Simulation summary

- xenotime-type LuPO4 (110) surface, film thickness 9.6 Å: HSE06@PBE E_vac − E_VBM 8.83 eV
- BiNbLi2O6 (11-20) surface in R-3, film thickness 7.8 Å: PBEsol average nearest-neighbor distance 1.938 Å, z_max − z_min of the slab's atomic positions 7.125 Å, min. internuclear distance 1.769 Å
- CsRbO6Cl2 in R3m: PBE average electron effective mass 1.71 mₑ
- HfZrGeTiO8 in P2: LDA+U volume per atom 12.4 Å³ per atom
- Ge3Sn2SiN8 in Pm: PBE volume per atom 13.6 Å³ per atom
- Si-XII (11-20) surface, H-passivated thin film, t = 11.8 Å: PBE calculated E_g 0.63 eV [experiment: bulk Si (cubic, Fd-3m): band gap = 1.12 eV (298 K)]
- NbTaMgO6 in P-42_1m, Ta_{Mg}^{0} center, simulation box of 36 atoms: HSE06 calculated maximum bandgap in the neighbourhood of the Fermi energy 2.868 eV, calculated energy separation between the highest filled and lowest empty states 0.000 eV, maximum local spin moment 0.474 Bohr magnetons
- AlGa2InAs4 in P-4m2, V_{As}^{0} center (next to 2 Ga and 2 In), 64 atoms per supercell, pure elements as reference: r2SCAN+D3(BJ) (remark: doubtful: it includes the strain energy of another functional's geometry) formation enthalpy 3.07 eV
- Cu2As in P4/nmm: PBE unit-cell parameter a 3.824 Å, c lattice constant 5.935 Å, density ρ 7.729 g/cm^3, average nearest-neighbor distance 2.486 Å, min. internuclear distance 2.445 Å [experiment: a = 3.788, c = 5.942 Å]
- PbSrTl2I6 in C2/m: GLLB-SC average electron effective mass 0.41 mₑ
- L10 MnGa in P4/mmm, (110) surface, 11.3 Å film: PBEsol E_surf 1.73 J m⁻²
- Au4Cr (110) surface in I4/m, film thickness 9.3 Å: RPBE (remark: doubtful: it includes the strain energy of another functional's geometry) E_surf 1.09 J m⁻²